Simulation summary

ordered CoSi1.5Ge0.5 in Pn-3m by LDA (remark: doubtful: it includes the strain energy of another functional's geometry) => E_f -0.47 eV atom⁻¹
Cs2PdSe2 (cesium palladium selenide) in Immm by r2SCAN => calculated min. direct gap 1.496 eV
Ti2ZrRuN4 in P-6m2, at 9 GPa by HSE12 => volume 10.0 A^3/atom
Ru-Pt-Cu-Al compound RuPtCuAl3 in Cmmm by PBEsol => E_f -0.66 eV atom⁻¹
Na6O2ClBr in Cmmm by PBEsol => calculated band-gap energy 1.98 eV
TlSbTe2 (thallium antimony ditelluride) in R-3m, pressure: 4.5 GPa by mBEEF => volume 29.9 A^3/atom [measured: TlSbTe2 (R-3m) at ambient pressure: volume 32.93 Å³/atom (diffraction)]
YWAs3 (yttrium tungsten arsenide) in P21/m by HSE06 => calculated min. direct gap 0.150 eV
Sc-Hf-Pd compound Sc2HfPd in P4/mmm by MS2 => volume 20.2 A^3/atom
Cs2UO4 (cesium monouranate) in I4/mmm by GAM => volume 21.7 A^3/atom
MoCu2B4 (molybdenum copper boride) in Immm by PET-OMat-S (machine-learned potential) => volume 9.0 A^3/atom
Lu2Ge2O5 in P-3m1 by HSE06 => calculated band-gap energy 1.29 eV
Mo2W2S2Te5Se in Cm, ε_biax = +3% in the (001) plane by HSE06+D3 => calculated band-gap energy 0.89 eV
AlGa6BN4As4 in P1, ε_biax = -1.5% in the (001) plane by vdW-DF2 (remark: doubtful: this method may have relaxed the cell to another structure than the given one) => total energy per atom referenced to zero strain 4.394 meV/atom, average in-plane stress (tensile positive) -2.631 GPa
C18H4Cl4As4S4 in P-1 by HSE06+D3(BJ) => calculated band-gap energy 1.51 eV
Ga3Te2Se2 in C2/m by PET-OMat-S (machine-learned potential) => E_f -0.28 eV atom⁻¹
L10 RhV, pressure: 3 GPa by PBEsol => electronic DOS in a window of about ±0.2 eV centered on the Fermi energy 1.059 states/eV per atom, mean magnitude of the group velocity on the Fermi surface 4.509 10⁵ m/s
COSe in R3m, ε_biax = +3% in the (10-10) plane by DD-r2SCANH => calculated band-gap energy 7.55 eV
SO2 (sulfur(IV) oxide) in Aea2, pressure: 3 GPa by r2SCAN+D3(BJ) => volume 14.5 A^3/atom [measured: SO2 (Aea2) at ambient pressure: volume 18.45 Å³/atom (143 K, diffraction)]
AlCrRh4Ga2 in P4/mmm, at 6 GPa by PBEsol+DMFT => maximum PM-phase persistent d-shell moment 3.415 μB, largest equal-time local magnetic moment of any d shell 3.652 μB
CuSiP2 in Ima2 by MACE-MPA-0 (machine-learned potential) (remark: without LO-TO splitting) => highest-frequency Γ mode without LO–TO splitting 418 cm⁻¹
Sc-Cu-Ga-Sn compound Sc6Cu2Ga3Sn in I4mm by HSE06 => volume 19.0 A^3/atom
ZnCl2, sheet by PBEsol => E_vac − E_VBM 7.72 eV
TlSbF8 in Amm2 by HSE06 => calculated band-gap energy 2.85 eV
Sr2CuFeO3Se in P4/nmm by r2SCAN => unit-cell edge length a 3.943 Å, c 15.99 Å, mass density 5.630 g cm⁻³, avg. NN distance rNN 2.223 Å [measured: a = 3.938, c = 15.971 Å (300 K, synchrotron powder X-ray diffraction)]